First-principles data

## K3LiGe4 (Pnma)
HSE06 hybrid DFT results
calculated minimum direct band gap: 1.70 eV
calculated energy gap including spin-orbit interaction: 1.70 eV

## CoSbF6 (P-1)
r2SCAN+U+rVV10 results
calculated minimum direct band gap: 0.59 eV

## LiMoS2 (P-1)
r2SCANh results
calculated minimum direct band gap: 1.65 eV
density ρ: 4.53 g/cm^3
E_hull (compound itself excluded from the hull): 15 meV per atom

## VSe (P63/mmc)
HSE06 hybrid DFT results
calculated minimum direct band gap: 2.94 eV

## Mg2Cr3VS8 (R-3m)
HSE06 hybrid DFT results
calculated minimum direct band gap: 2.04 eV

## RbH2SeI (Pmma)
HSE06 hybrid DFT results
calculated minimum direct band gap: 4.56 eV

## rhombohedral perovskite BiAlO3
HSE06 hybrid DFT results
calculated minimum direct band gap: 4.01 eV

## Li2RuTaO6 (Pc)
HSE06 hybrid DFT results
calculated minimum direct band gap: 2.13 eV

## CsFe3Mo2O11 (P321)
r2SCAN+U results
calculated minimum direct band gap: 2.33 eV

## SiTe2Se2 (P1)
r2SCAN+rVV10 results
calculated minimum direct band gap: 0.63 eV

## Be2GeON2 (P3m1)
r2SCAN meta-GGA results
calculated minimum direct band gap: 2.90 eV

## Ge3Se7 (Cc)
r2SCAN+rVV10 results
calculated minimum direct band gap: 1.62 eV

## phosphorus(V) chloride (PCl5) (P4/nmm)
HSE06 hybrid DFT results
calculated minimum direct band gap: 3.84 eV

## calcium manganese oxide (CaMnO3) (Pnma)
HSE06 hybrid DFT results
calculated minimum direct band gap: 2.59 eV
experiment: band gap = 1.55 eV (onset of optical conductivity)

## Tl9InTe6 (I4/m)
HSE06 hybrid DFT results
calculated minimum direct band gap: 0.71 eV

## Mn3SiSe5 (P-1)
r2SCAN+rVV10 results
calculated minimum direct band gap: 1.22 eV

## NaLi3Sr2S4 (P4/nmm)
HSE06 hybrid DFT results
calculated minimum direct band gap: 3.54 eV

## SrSnSe2 (P4/mmm)
HSE06 hybrid DFT results
calculated minimum direct band gap: 0.28 eV

## Rb3Na2SiP3 (Pnma)
LAK results
calculated minimum direct band gap: 1.09 eV

## Ag2TaSbO6 (R-3)
r2SCAN+rVV10 results
calculated minimum direct band gap: 2.61 eV

## dimolybdenum trioxide (Mo2O3) (Pbcn)
HSE06 hybrid DFT results
calculated minimum direct band gap: 0.59 eV

## Ni6MnFe2Si3O16 (R3m)
HSE06 hybrid DFT results
calculated minimum direct band gap: 3.00 eV

## BiI3-type arsenous iodide
HSE06 hybrid DFT results
calculated minimum direct band gap: 3.01 eV

## baria (BaO) (F-43m)
r2SCANh results
calculated minimum direct band gap: 4.62 eV
density ρ: 4.91 g/cm^3
E_hull (compound itself excluded from the hull): 99 meV per atom
experiment: BaO (NaCl type, Fm-3m): smallest direct gap = 3.98 eV (single crystal, 2 K, direct gap at X point); BaO (rock salt, Fm-3m): density = 6.001 g/cm³ (296 K, X-ray density)